Calculated properties

With HSE06 hybrid DFT, we obtain for wurtzite AlP (space group P63mc) (at 1.5 GPa) a calculated band gap of 2.7 eV. When AlP (F-43m) at ambient pressure is measured, the band gap is 2.5 eV. Calculations on Ta₅Pd (space group #65) with DFT-LDA yield an electronic DOS in a window of about ±0.2 eV centered on the Fermi energy of 0.822 states/eV per atom. With DFT (PBEsol), we obtain for SrAg₂PbS₄ (space group #121) a calculated band gap of 0.0 eV. With r2SCAN meta-GGA, we obtain for BeAg2GeS4 (space group I-4) (+3.38% shear strain between [110] and [001]) a ΔE vs. the undeformed cell of 1.726 meV/atom and a τ_shear of 0.845 GPa.